Calculated properties

Q: What does PET-OMAD-S (machine-learned potential) give for Zn2SSe (P3m1) (+1.2% biaxial strain in the (0001) plane)?
A: The volume per atom is 21.1 A^3/atom.

Q: What does LDA give for O3PbZr (Amm2)?
A: The CBM effective mass is 0.36 m_0.

Task: estimate the PBE result for AuCuSn8 (C222) (-0.8% uniaxial deformation along [010]).
Answer: largest Sn–ligand distance in the first coordination shell 3.124 Å and average lateral strain 0.282 %

Q: What does LDA give for CdAl4As4S (R3m)?
A: The CBM effective mass is 0.12 m_0.

Q: What does PBEsol give for CsF13Sb4 (I-4) (remark: doubtful)?
A: The volume per atom is 17.0 A^3/atom.
When CsF13Sb4 (I4/m) is measured, the volume is 17.51 Å³/atom (diffraction).

Task: estimate the r2SCAN+rVV10 result for KLaO6Sn2 (P4/mmm) (-1% biaxial strain parallel to (110)).
Answer: volume per atom 13.1 A^3/atom

Q: What does PBEsol give for perovskite CrO3Y (+3.6% shear, axes [100] and [001]) (remark: not the ground state)?
A: The net magnetic moment μ is 0.60 μB/atom.

Task: estimate the PBEsol result for Li4HgGeO4 (C2/m) (at 6 GPa).
Answer: near-Fermi-level density of states (DOS, window half-width ≈ 0.2 eV) 0.149 states/eV per atom

Q: What does CHGNet 0.3.0 (machine-learned potential) give for C16 NiZr2?
A: The volume per atom is 18.6 A^3/atom.
When it is measured, the volume is 18.47 Å³/atom (diffraction).

Q: What does r²SCAN give for a sheet of VSnSe4 (remark: doubtful)?
A: The net magnetic moment μ is 0.16 μB/atom.

Task: estimate the PBE result for NbO3Sr (Imma) (at p = 5 GPa).
Answer: volume per atom 13.0 A^3/atom
In the lab, NbO3Sr (Pnma) at ambient pressure shows a volume of 13.07 Å³/atom (diffraction).

Task: estimate the PBE result for C2HfSi (P3m1).
Answer: heat of formation -0.13 eV/atom

Q: What does LDA give for ordered Hf0.75Ti0.25N (Pm-3m)?
A: The calculated band gap Eg is 0.00 eV.

Q: What does PBE give for GeNi2Sm (Pnma)?
A: The volume per atom is 16.5 A^3/atom.

Task: estimate the r²SCAN result for CdCuO2 (R3m).
Answer: calculated band gap Eg 0.00 eV

Q: What does RPBE give for MoCo (P4/mmm)?
A: The net magnetic moment μ is 0.69 μB/atom.

Task: estimate the PET-OMat-S (machine-learned potential) result for AgAs2AuSr2 (P-6m2).
Answer: lowest zone-centre optic mode frequency (negative when imaginary) 52.22 cm^-1

Task: estimate the r²SCAN result for AsB2N (Pm).
Answer: calculated density 4.500 g/cc, mean NN distance 1.686 Å, cell parameter a 5.784 Å, lattice parameter b 2.867 Å, cell parameter along the c axis 7.435 Å and β (conventional cell) 96.96 degrees

Q: What does PBE give for AlGa3N4 (Pc)?
A: The reciprocal of the direction-averaged inverse hole effective mass is 0.491 m_0.

Q: What does PBE give for CrNb3S6 (P6322) (spin-polarized, FM)?
A: The near-Fermi-level density of states (DOS, window half-width ≈ 0.4 eV) is 0.216 states/eV per atom, the spin polarisation near the Fermi level is 69.33 % and the largest on-site spin moment is 3.006 Bohr magnetons.

Q: What does HSE06@PBE give for ordered K3Ta0.5Nb0.5Se8 (C2) (+1% biaxial strain parallel to (001))?
A: The calculated minimum direct band gap is 1.827 eV.

Task: estimate the PBEsol result for CoFeNiTi (Pmm2) (with the lattice vectors of MnFeCoNi).
Answer: mean NN distance 2.339 Å and average nearest-neighbor distance at the 12-coordinate Ti site 2.472 Å

Q: What does SevenNet-l3i5 (machine-learned potential) give for NTa (P63/mmc)?
A: The volume per atom is 10.8 A^3/atom.
Experimentally, NTa (P63/mmc) has a volume of 9.89 Å³/atom (diffraction).

Q: What does PET-MAD-S 1.6 (machine-learned potential) give for MoN2Zr (Pnnm)?
A: The bulk modulus B0 is 280 GPa.